Simulation summary

| formula | symmetry | case | observed | method | volume per atom [Å³ per atom] |
|---|---|---|---|---|---|
| MgZnO2 | C2/m | - | - | LDA | 9.2 |
| In2NP | R-3m | - | - | PET-OMAD-S (machine-learned potential) | 16.3 |
| Ge3Si | P-6m2 | - | - | PET-OMAD-S (machine-learned potential) | 22.0 |
| GeSSe | P3m1 | - | - | PBE+D3 | 21.7 |
| Sn3S2Se | C2/m | Immm order | - | PBE | 25.8 |
| CaMn2PAs | P3m1 | at 2 GPa | - | PBEsol | 17.7 |
| 1T-SnSe2 | - | -1.2% biaxial strain in the (0001) plane | unstrained SnSe2 (P-3m1): volume = 25.64 Å³/atom (diffraction) | PET-OMAD-S+D3(BJ) (machine-learned potential) | 23.3 |
| LiAlO2 | Pna21 | - | LiAlO2 (P41212): volume = 10.43 Å³/atom (345 K, diffraction) | SevenNet-0 (machine-learned potential) | 10.5 |
| PtAg3 | Cmmm | - | - | PET-MAD-S 1.6 (machine-learned potential) | 16.7 |
| GeSiS2Se2 | C2 | +1% uniaxial strain along [001] | - | PBEsol | 24.8 |
| BiSb3Te6 | Cm | +2% biaxial strain in the (100) plane | - | PBE+D3(BJ) | 31.9 |
| WMo | R-3m | - | - | PET-OMat-S (machine-learned potential) | 16.4 |